Ti2Si5C7 (R3m) (under biaxial strain of -2.25% in the (0001) plane, other dimensions fixed) was studied in HSE06, where its theoretical direct gap E_g,dir equals 1.796 eV.
Within HSE06, Mg2Cd8S6TeSe3 (Pm) (under an applied pressure of 2 GPa) is found to have a theoretical direct gap E_g,dir of 1.794 eV.
Ba2ScBiO6 (R-3) was studied in TPSS, where its theoretical direct gap E_g,dir equals 1.873 eV.
When unstrained As2S3 (phase not stated) is measured, the smallest direct gap is 2.9 eV (single crystal, 10 K, strong direct-transition edge, optical absorption). Within r2SCAN+D3(BJ), orpiment (As2S3) ((010) plane strained biaxially by +2%) is found to have a theoretical direct gap E_g,dir of 2.403 eV.
Within HSE06, MgAg2TiSe4 (I-4) is found to have a theoretical direct gap E_g,dir of 2.435 eV, a harmonic average of the effective mass of holes over crystal directions of 0.974 m_0, a G_H of 11.69 GPa, a Hill Young's modulus E_H of 32.43 GPa, an elastic constant C11 of 60.74 GPa and an elastic constant C12 of 42.21 GPa.
Within HSE06, Li2YbLuF8 (I-4) (remark: 4f levels left out) is found to have a theoretical direct gap E_g,dir of 10.22 eV.
Ba2Bi2O5 (P21/c) (at 1.5 GPa) was studied in r2SCANh, where its theoretical direct gap E_g,dir equals 2.958 eV.
Ag2SnSe3 (Cmc21) was studied in HSE06, where its theoretical direct gap E_g,dir equals 0.574 eV.
Within HSE06+D3(BJ), C50H56F4N4O2 (P-1) (remark: doubtful: the cell isn't fully relaxed) is found to have a theoretical direct gap E_g,dir of 0.793 eV and a harmonic average of the effective mass of holes over crystal directions of 2.870 m_0.
Experimentally, unstrained Bi2Se2Te (alloy, R-3m) has a band gap of 0.25 eV (ARPES at 10-80 K). Within SCAN, Bi2Se2Te (R3m) ((0001) plane strained biaxially by +3%) is found to have a theoretical direct gap E_g,dir of 0.320 eV.
Within rVV10, Al7As4Sb3 (R3) (+2.4% uniaxial strain along [0001]) is found to have a theoretical direct gap E_g,dir of 1.002 eV.
ZrTiTe4 (Cmc21) (under an applied pressure of 1.5 GPa) was studied in HSE06, where its theoretical direct gap E_g,dir equals 0.298 eV.
BTe3O3F15 (P63/m) was studied in GW (G₀W₀@r2SCAN), where its theoretical direct gap E_g,dir equals 9.096 eV.
Experiment gives ZnV2O6 (C2/m) a smallest direct gap of 2.6 eV (powder, diffuse reflectance). ZnV2O6 (C2) was studied in optB86b-vdW (remark: doubtful: the cell's symmetry or starting geometry may have kept it from a lower structure), where its theoretical direct gap E_g,dir equals 2.572 eV.
Si5GeN8 (Cc) was studied in HSE06, where its theoretical direct gap E_g,dir equals 5.863 eV.
In experiments on C10H8 (P21/c) at ambient pressure, the band gap is 5.0 eV (lower end of the quoted range of measured gaps). Within HSE06+D3, naphthalene (C10H8) (under an applied pressure of 0.5 GPa) is found to have a theoretical direct gap E_g,dir of 4.049 eV.
When YAl3B4O12 (R32) at ambient pressure is measured, the optical gap is 7.29 eV (vacuum-ultraviolet transmission cutoff). YAl3B4O12 (R32) (at 16 GPa) was studied in evGW@r2SCAN, where its theoretical direct gap E_g,dir equals 9.511 eV.
Within B1WC, Hg3Cd5S7Se (P3m1) is found to have a theoretical direct gap E_g,dir of 1.104 eV.
Within r2SCAN, Cd4S2SeTe (P3m1) is found to have a theoretical direct gap E_g,dir of 0.396 eV.
Within HSE06, Al7Sb5As2 (R3m) ((0001) plane strained biaxially by -1%) is found to have a theoretical direct gap E_g,dir of 1.216 eV.
C2HgN2 (I-42d) was studied in rev-vdW-DF2 (remark: doubtful: it relaxed to a cell whose proportions differ from the given one's by over 8%), where its theoretical direct gap E_g,dir equals 4.532 eV.
Within r2SCAN+D4, Sb2Se2Te (R-3m) is found to have a theoretical direct gap E_g,dir of 0.617 eV.
Within HSE06+D3(BJ), Cr2S3Se (P3m1) (under biaxial strain of +1% in the (0001) plane, other dimensions fixed) is found to have a theoretical direct gap E_g,dir of 0.740 eV.
BaSrSc4O8 (P-31m) was studied in PBEsol, where its theoretical direct gap E_g,dir equals 4.143 eV.
Cs2UO4 (I4/mmm) (under biaxial strain of +2.25% in the (001) plane, other dimensions fixed) was studied in PBE0+SOC, where its theoretical direct gap E_g,dir equals 4.223 eV.
Within HSE06, PdB2F8 (C2/m) (remark: doubtful: a missing or small moment may come from starting with too little spin, or none) is found to have a theoretical direct gap E_g,dir of 2.572 eV.
Within HSE06+D3(BJ), CdSn2O3 (P4mm) is found to have a theoretical direct gap E_g,dir of 1.361 eV.
CN2OSe2 (P212121) was studied in N12-SX, where its theoretical direct gap E_g,dir equals 2.253 eV and its median ħω of optical transitions equals 6.180 eV.
C6H2Cl2N2O (P212121) (on the lattice of C6H2Br2N2O) was studied in HSE06+D3(BJ), where its theoretical direct gap E_g,dir equals 3.008 eV.
Within LC-ωPBE, SrPbW2O8 (I-4) (lattice parameters set to BaSrW2O8 values) is found to have a theoretical direct gap E_g,dir of 10.60 eV.
Within HSE06+D3, SrAt2 (P-3m1) (on the lattice of CaAt2) is found to have a theoretical direct gap E_g,dir of 3.936 eV, a G_H of 6.57 GPa, a Hill Young's modulus E_H of 17.32 GPa, an elastic constant C11 of 29.68 GPa, an elastic constant C12 of 11.19 GPa and an elastic constant C13 of 10.08 GPa.
C3H5NSe2 (P-1) was studied in rVV10, where its theoretical direct gap E_g,dir equals 2.464 eV.